Simulation summary

Task: estimate the DFT (r2SCAN) result for cubic CsPbBr3 (Pm-3m).
Answer: volume per atom 41.8 Å³/atom
In the lab, CsPbBr3 (Pm-3m) shows a volume of 40.45 Å³/atom (diffraction).

Q: What does MACE-MPA-0+D3(BJ) (machine-learned potential) give for AlTaN2O (Cc) (remark: doubtful: it relaxed to a cell whose proportions differ from the given one's by over 8%)?
A: The volume per atom is 16.1 Å³/atom.

Task: estimate the SevenNet-0+D3(BJ) (machine-learned potential) result for Hf3ZrSe8 (C2/m).
Answer: volume per atom 24.2 Å³/atom

Task: estimate the DFT-PBE result for MgZn4S5 (R3m).
Answer: volume per atom 20.7 Å³/atom

Q: What does WC give for B3 AlP?
A: The volume per atom is 20.5 Å³/atom.

Q: What does DFT-PBEsol give for Pt2GeSi (Pmc21)?
A: The volume per atom is 15.6 Å³/atom.

Task: estimate the DFT (LDA) result for S (C2) (remark: doubtful: it relaxed to a cell whose proportions differ from the given one's by over 8%).
Answer: volume per atom 20.7 Å³/atom
As measured, S (Fddd) has a volume of 25.76 Å³/atom (298 K, diffraction).

Q: What does PBEsol+U give for BaSrTi2O6 (R3m) (remark: doubtful: this method may have relaxed the cell to another structure than the given one)?
A: The volume per atom is 12.4 Å³/atom.

Task: estimate the DFT-PBE result for Sc2InAlO6 (Cm).
Answer: volume per atom 12.8 Å³/atom

Q: What does DFT-PBE give for CoNiSi4 (C2/m)?
A: The volume per atom is 13.0 Å³/atom.

Q: What does PET-OMat-S (machine-learned potential) give for SnGeSi4 (P3m1)?
A: The volume per atom is 23.3 Å³/atom.

Task: estimate the DFT-PBE result for Zr3CN2 (Fmmm).
Answer: volume per atom 12.5 Å³/atom

Q: What does DFT-PBE give for Al6PAs2Sb3 (Pm)?
A: The volume per atom is 26.2 Å³/atom.

Q: What does PBE+D3(BJ) give for 4H-CdI2?
A: The volume per atom is 35.4 Å³/atom.
In experiments on CdI2 (P3m1), the volume is 35.45 Å³/atom (diffraction).

Q: What does DFT-PBE give for fcc Ni?
A: The volume per atom is 10.9 Å³/atom.
In experiments on it, the volume is 10.94 Å³/atom (293 K, diffraction).

Task: estimate the DFT (LDA) result for Sn3SiC4 (P-43m).
Answer: volume per atom 13.8 Å³/atom